Computed values

1. half-Heusler lithium zinc arsenide, -3% biaxial strain in the (001) plane: DFT-PBEsol E$_{strain}$ 12.64 meV per atom, ⟨σ$_{∥}$⟩ (tension positive) -4.062 GPa
2. CNVW (space group R3m, No. 160): LAK density of states within about 0.2 eV of the Fermi energy 0.431 states/eV per atom, avg. Fermi velocity v$_{F}$ 4.551 10⁵ m/s
3. palladium(II) selenide (space group P6$_{3}$/mmc, No. 194): DFT-PBEsol volume per atom 17.8 Å³/atom; vs expt.: PdSe (P42/mbc): volume 19.50 Å³/atom (153 K, diffraction)
4. zinc-blende boron nitride, at 16 GPa: DFT-PBEsol volume per atom 5.6 Å³/atom; vs expt.: BN (F-43m) at ambient pressure: volume 5.91 Å³/atom (diffraction)